Q: What does DFT (PBEsol) give for orthorhombic CsCuO [Cmcm, no. 63]?
A: The unit-cell parameter a is 5.908 Å, the unit-cell parameter b is 10.39 Å, the unit-cell parameter c is 4.968 Å, the calculated density is 4.629 g/cm³, the average distance from each atom to its closest neighbor is 2.225 Å and the minimum interatomic distance is 1.829 Å.
Experimentally, CsCuO (Cmcm) has a = 5.899, b = 10.238, c = 5.086 Å (diffraction, on the paper's own axes).